Within GFN1-xTB (tight binding), Sn4SiGe3 (P3m1) (-1.5% biaxial strain in the (0001) plane) is found to have a cell volume per atom of 27.7 Å3/atom.

ScYSi2O7 (C2) was studied in PBE, where its cell volume per atom equals 12.5 Å3/atom.

Within PBE, Ga2AlN3 (Cm) is found to have a cell volume per atom of 11.4 Å3/atom.

Within PBE, omega-phase Nb is found to have a cell volume per atom of 18.6 Å3/atom. As measured, Nb (Im-3m) has a volume of 17.98 Å³/atom (diffraction).